Computed values

crystal & symmetry & case & functional & remark & result & expt. \\
\hline
YAlWO$_{6}$ & P312 & - & r²SCAN & - & formation energy from the elements -3.1 eV per atom & - \\
K$_{2}$NiSe$_{2}$ & Immm & - & RS-DDH & - & computed E$_{gap}$ 2.3 eV & - \\
RaSrSe2 & R-3m & - & HSE06 & - & lattice parameter a 4.624 Å; c-axis lattice parameter 22.77 Å; density 5.571 g/cm3; mean nearest-neighbor separation 3.234 Å & - \\
TiN & P$\bar{6}$2m & - & PET-OMat-S (machine-learned potential) & - & volume per atom 11 Å^3/atom & TiN (Fm-3m): volume 9.51 Å³/atom (diffraction) \\
Cu2CdGeS3Te & Cm & - & HSE06 & - & m$_{h}$* (harmonic average over directions) 0.379 m_0 & - \\
δ-WN & P-6m2 & +2.25% shear strain between [0001] and [1-100] & HISS & - & computed E$_{gap}$ 0.0 eV & - \\
Al$_{3}$BP$_{2}$As$_{2}$ & Pmm2 & - & LDA & - & volume per atom 19 Å^3/atom & - \\
TiCuAl$_{6}$ & Fm$\bar{3}$m & - & PET-OMAD-S (machine-learned potential) & - & polycrystalline longitudinal sound velocity 6.015 km s⁻¹; polycrystalline transverse sound velocity 3.450 km s⁻¹; Debye temperature Θ$_{D}$ from the average sound velocity 461.5 K & - \\
MnRuP$_{4}$ & P2/m & - & GGA-PBEsol & - & net magnetization 0.2 μ_B/atom & - \\
NiAuSn & I4/mmm & - & GGA-PBEsol & - & incompressibility 130 GPa & - \\
ScInSb$_{2}$S$_{6}$ & R3m & - & optB88-vdW & - & computed minimum direct band gap 0.902 eV & - \\
full-Heusler MnRh$_{2}$Si & - & - & r²SCAN & - & density 9.119 g/cm3; mean nearest-neighbor separation 2.575 Å; lattice parameter a 5.947 Å; ⟨d$_{NN}$⟩ (Si site, 8-fold coordination) 2.575 Å & - \\
Mg$_{3}$Mn$_{3}$Se$_{4}$Te$_{2}$ & P3m1 & - & r²SCAN+rVV10 & not the ground state & formation energy from the elements -1.0 eV per atom & - \\
MgZn$_{3}$S$_{2}$Te$_{2}$ & Pm & - & r²SCAN & - & lowest optical-branch frequency at the BZ center (negative for an imaginary mode) 40.83 1/cm & - \\
LiInS$_{2}$ & R3m & - & PET-OMat-S (machine-learned potential) & - & formation energy from the elements -0.9 eV per atom & - \\
AlB$_{3}$N$_{3}$P & Cm & - & r²SCAN & - & formation energy from the elements -0.8 eV per atom & - \\
HgAlTlSnBr$_{4}$ & Cm & - & GGA-PBEsol & - & mean Tl–neighbor distance (8 nearest neighbors) 3.329 Å; mean Al–neighbor distance (8 nearest neighbors) 3.222 Å & - \\
Sr$_{3}$PCl$_{3}$ & Pm$\bar{3}$m & on the lattice of Ca3PCl3 & TASK & - & computed E$_{gap}$ 2.2 eV & - \\
Al$_{4}$N$_{3}$P & P3m1 & - & r²SCAN & - & formation energy from the elements -1.1 eV per atom & - \\
In2S2Se & R-3m & - & HSE06+D3 & without LO-TO splitting & highest optical phonon frequency at Γ 293 1/cm & - \\
ZrNiCu & I4mm & - & GGA-PBEsol & without LO-TO splitting & highest optical phonon frequency at Γ 242 1/cm & - \\
δ-GaSe & P63mc & +2% uniaxial strain along [11-20], other dimensions held & SCAN & - & computed minimum direct band gap 1.149 eV & GaSe (P63mc): band gap 3.5 eV (film, 1 layer, 77 K, scanning tunnelling spectroscopy) \\
Ba$_{2}$AuO$_{2}$Cl & R$\bar{3}$m & +2% biaxial strain in the (11-20) plane, other dimensions held & DSH+SOC & - & computed minimum direct band gap 5.075 eV & - \\
RbAuS & P$\bar{6}$m2 & on the lattice of RbAgS & MS2 & - & DOS within ~0.2 eV of E$_{F}$ 0.067 states/eV per atom & - \\
Ba$_{2}$YO$_{3}$F & P4/nmm & - & SevenNet-l3i5+D3(BJ) (machine-learned potential) & - & formation energy from the elements -3.3 eV per atom & - \\
Mg$_{3}$Cu$_{2}$In & P4/mmm & - & r²SCAN & - & formation energy from the elements -0.1 eV per atom & - \\
scheelite-type LaAsO$_{4}$ & - & - & rev-vdW-DF2 & - & volume per atom 13 Å^3/atom & - \\
1T-TiSe$_{2}$ & - & +2.4% uniaxial strain along [1-100] & r²SCAN+D3(BJ) & - & average Poisson strain -0.612 % & - \\
Ti$_{7}$Au & P4/mmm & - & LDA & - & DOS within ~0.2 eV of E$_{F}$ 1.719 states/eV per atom & - \\
FePbF$_{6}$ & R$\bar{3}$ & - & r²SCAN & - & volume per atom 18 Å^3/atom & - \\
LaPdP & P6$_{3}$/mmc & - & HSE06 & - & formation energy from the elements -1.5 eV per atom & - \\
Ba$_{4}$SbICl$_{4}$ & Cm & - & GGA-PBEsol & - & conduction-band effective mass 0.78 m_0 & - \\